HfNbCN (I4$_1$md), keeping the TiNbCN lattice
functional: DFT (PBEsol)
calculated band gap E$_g$: 0.0 eV

B1 BaSe, -2% (001) biaxial strain
functional: DFT (PBEsol)
longitudinal wave velocity of the polycrystalline aggregate: 3.870 km s⁻¹
v$_t$ (polycrystal): 2.134 km s⁻¹
Debye temperature derived from elastic moduli: 218.5 K

Al$_2$BAs$_3$ (I$\bar{4}$m2)
functional: GW (G0W0@PBE)
calculated band gap E$_g$: 1.5 eV

B$_2$NP (I$\bar{4}$2d), +1.5% (110) biaxial strain
functional: GFN1-xTB (tight binding)
mean atomic volume: 9 A^3/atom

cubic NbC, uniaxial strain ε = -1.2% along [110]
functional: DFT (r2SCAN)
remark: without LO-TO splitting
ω$_{max}$(Γ): 528 cm-1
lab value: unstrained NbC (Fm-3m): zone-centre TO phonon 567 cm⁻¹ (zone-centre optical mode, TO and LO not distinguished)

AlN
functional: PBE+D3(BJ)
calculated lowest direct bandgap: 4.368 eV
lab value: band gap 6.23 eV (wurtzite, direct)

ZrCu2In (Fm-3m)
functional: DFT-LDA
mean atomic volume: 15 A^3/atom
lab value: volume 16.15 Å³/atom (diffraction)

YAlN$_2$ (P3m1), -2% (0001) biaxial strain
functional: DFT-LDA
calculated lowest direct bandgap: 2.565 eV

CuZnN (F$\bar{4}$3m)
functional: DFT (r2SCAN)
mean atomic volume: 11 A^3/atom

V (Im-3m), +1.5% uniaxial strain along [001], other dimensions held
functional: DFT (PBEsol)
electronic density of states near the Fermi level (within about 0.2 eV): 1.736 states/eV per atom
⟨v$_F$⟩: 4.023 10⁵ m/s
polarization-averaged intraband plasma energy: 8.279 eV
basal-plane Drude plasma energy ħω_p: 8.309 eV
intraband plasma energy for polarisation parallel to the c axis: 8.220 eV
ρ × λ (directional average): 3.430 10⁻¹⁶ Ω m²
lab value: unstrained V (Im-3m): plasma energy 5.29 eV (from infrared Drude fit, optical), plasma energy 4.9 eV (295 K, Drude fit), plasma energy 5.2 eV

Al$_3$NP$_2$ (P3m1), +1.6% (11$\bar{2}$0) biaxial strain
functional: DFT (PBEsol)
lowest optical phonon frequency at Γ (imaginary shown as negative): 90.76 cm-1

antifluorite Li2Te (Fm-3m), +1.2% uniaxial strain along [111]
functional: PBE+D3
remark: doubtful
mean atomic volume: 17 A^3/atom
lab value: unstrained Li2Te (Fm-3m): volume 22.93 Å³/atom (diffraction)